DFT results

Q: What does LDA give for wurtzite Al0.67Sc0.33N containing 16.7 at.% boron relative to total cations ((0001) film at -1% biaxial strain, one quasi-random Al24Sc16B8N48 cell) (remark: not checked against measurements)?
A: The a-axis lattice parameter is 3.167 Å and the c lattice parameter is 4.829 Å.

Q: What does r2SCAN+rVV10 give for wurtzite-type AlN with calcium substituted on 16.7% and zirconium on 16.7% of the cation sites (stress-free, one quasi-random Al32Ca8Zr8N48 cell) (remark: not checked against measurements)?
A: The a-axis lattice parameter is 3.306 Å and the c lattice parameter is 5.147 Å.

Q: What does PBEsol give for rock salt AlN with Ga on 16.7% of the cation sites (stress-free, one quasi-random Al40Ga8N48 cell)?
A: The a-axis lattice parameter is 4.077 Å.

Task: estimate the r2SCAN result for (Mg, Zr)-codoped wurtzite AlN (12.5% and 12.5% of cation sites, respectively) with the dopants ordered into continuous columns parallel to c (stress-free, Al36Mg6Zr6N48 cell) (remark: not checked against measurements).
Answer: a-axis lattice parameter 3.214 Å and c lattice parameter 5.013 Å

Task: estimate the PBEsol result for Al0.67Sc0.33N in the flat-layer P6_3/mmc-type hexagonal structure (planarity imposed), cation sites 6.25% occupied by Ti and 2.08% vacant for charge neutrality (stress-free, one quasi-random Al28Sc16Ti3N48 cell) (remark: not checked against measurements).
Answer: a-axis lattice parameter 3.450 Å and c lattice parameter 4.273 Å

Q: What does r2SCAN give for zinc blende AlN with Be on 2.08% of the cation sites and O on 2.08% of the anion sites (stress-free, one quasi-random Al47BeN47O cell) (remark: not checked against measurements)?
A: The a-axis lattice parameter is 4.364 Å.

Task: estimate the LDA result for wurtzite AlN with Lu on 50% of the cation sites (stress-free, one quasi-random Al24Lu24N48 cell) (remark: not checked against measurements).
Answer: a-axis lattice parameter 3.420 Å and c lattice parameter 4.998 Å

Q: What does r2SCAN+rVV10 give for layered hexagonal GaN doped with 8.33 cat% Sb, held flat (stress-free, one quasi-random Ga44Sb4N48 cell) (remark: not checked against measurements)?
A: The a-axis lattice parameter is 3.365 Å and the c lattice parameter is 4.737 Å.

Task: estimate the RPBE result for LuPt2Si2 [I4/mmm] (remark: the lattice has imaginary phonons at 295 K in one or more functionals).
Answer: a-axis length 4.2183 Å and unit-cell parameter c 9.7897 Å
Measurements on it find a = 4.095, c = 9.939 Å (diffraction).

Task: estimate the PBEsol result for the 4-formula-unit SrTiO3 perovskite supercell with 1 La substituted for Sr and 1 Al for Ti (lowest arrangement found, (001) film clamped to the lattice of SrRuO3, space group P1, pseudocubic axes a ≤ b) (remark: not checked against measurements; for one orientation of the dopants).
Answer: cell length a 3.900 Å, unit-cell dimension b 3.900 Å, unit cell parameter c 3.840 Å, cell volume divided by the number of formula units 58.40 Å3, average bond angle at the anions bridging octahedra 168.8 degrees and largest departure of a unit-cell angle from 90° 0.2 degrees

Task: estimate the HSE06 result for wurtzite-type ZnO with sodium substituted on 8.33% and aluminum on 8.33% of the cation sites (stress-free, one quasi-random Zn40Na4Al4O48 cell) (remark: not checked against measurements).
Answer: a-axis lattice parameter 3.261 Å and c lattice parameter 5.227 Å

Task: estimate the r2SCAN result for Ru7B3 [No. 186].
Answer: a-axis length 7.460 Å and unit-cell parameter c 4.704 Å
In experiments on it, a = 7.467, c = 4.713 Å (single crystal, X-ray diffraction).

Q: What does r2SCAN give for wurtzite Al0.75Sc0.25N containing 16.7 at.% gadolinium relative to total cations (stress-free, one quasi-random Al28Sc12Gd8N48 cell) (remark: not checked against measurements)?
A: The a-axis lattice parameter is 3.356 Å and the c lattice parameter is 5.121 Å.

Task: estimate the r2SCAN+rVV10 result for TiO2:Te (rutile, 4 Te_Ti in 8 f.u.) (one quasi-random cell, stress-free, space group P1, the ideal rutile cell's axes a ≤ b) (remark: not checked against measurements; functionals give different forms of the rutile cell).
Answer: cell length a 4.739 Å, unit-cell dimension b 4.839 Å, unit cell parameter c 3.308 Å, cell volume divided by the number of formula units 37.84 Å3 and largest departure of a unit-cell angle from 90° 3.5 degrees

Task: estimate the r2SCAN+rVV10 result for indium-doped ZrO2 in the polar Pca2_1 phase, In on 6.25% of cation sites with compensating V_O on 1.56% of O sites ((111) film at -2% biaxial strain, one quasi-random Zr30In2O63 cell) (remark: not checked against measurements).
Answer: a-axis lattice parameter 5.230 Å, cell length b 5.035 Å and c lattice parameter 5.069 Å

Task: estimate the r2SCAN result for polar orthorhombic (Pca21) ZrO2 with Sr on 3.12% of the cation sites and compensating vacancies on 1.56% of the O sites ((111) film at +2% biaxial strain, one quasi-random Zr31SrO63 cell) (remark: not checked against measurements).
Answer: a-axis lattice parameter 5.343 Å, cell length b 5.118 Å and c lattice parameter 5.152 Å

Task: estimate the r2SCAN result for MgZn2-type Cu2Cd.
Answer: a-axis length 4.973 Å and unit-cell parameter c 8.0022 Å
When it is measured, a = 4.96, c = 7.98 Å (C14).

Q: What does r2SCAN give for Mo3Sb7 [No. 229]?
A: The a-axis length is 9.620 Å.
Experimentally, Mo3Sb7 (Im-3m) has a = 9.569 Å (cubic Ir3Ge7-type, 300 K, powder X-ray diffraction).

Task: estimate the PBEsol result for zinc blende GaN with Ca on 16.7% of the cation sites and Ti on 16.7% of the cation sites (stress-free, one quasi-random Ga32Ca8Ti8N48 cell) (remark: not checked against measurements).
Answer: a-axis lattice parameter 4.627 Å

Task: estimate the PBEsol result for rutile TiO2 with 1 Ge for Ti in 8 formula units ((110) film clamped to the lattice of IrO2, space group Cm, the ideal rutile cell's axes a ≤ b) (remark: not checked against measurements; for one orientation of the dopants).
Answer: cell length a 4.470 Å, unit-cell dimension b 4.470 Å, unit cell parameter c 3.154 Å, cell volume divided by the number of formula units 31.51 Å3 and largest departure of a unit-cell angle from 90° 0.2 degrees

Q: What does HSE06 give for ZrO2 in the polar orthorhombic Pca2_1 structure with Al replacing 6.25% and Ce replacing 3.12% of the cations, charge-balanced by vacancies on 1.56% of the O sites (stress-free, one quasi-random Zr29Al2CeO63 cell) (remark: not checked against measurements)?
A: The a-axis lattice parameter is 5.266 Å, the cell length b is 5.051 Å and the c lattice parameter is 5.069 Å.

Q: What does r2SCAN+rVV10 give for wurtzite GaN containing 16.7 at.% indium relative to total cations ((0001) film at +2% biaxial strain, one quasi-random Ga40In8N48 cell) (remark: not checked against measurements)?
A: The a-axis lattice parameter is 3.301 Å and the c lattice parameter is 5.202 Å.

Q: What does r2SCAN+rVV10 give for layered hexagonal GaN doped with 33.3 cat% Sc, held flat (clamped to the wurtzite phase's (0001) plane at +3% biaxial strain, one quasi-random Ga32Sc16N48 cell) (remark: not checked against measurements)?
A: The a-axis lattice parameter is 3.398 Å and the c lattice parameter is 4.629 Å.

Q: What does r2SCAN give for layered hexagonal (held flat) AlN with B on 16.7% of the cation sites and Y on 16.7% of the cation sites (stress-free, one quasi-random Al32B8Y8N48 cell) (remark: not checked against measurements)?
A: The a-axis lattice parameter is 3.367 Å and the c lattice parameter is 4.539 Å.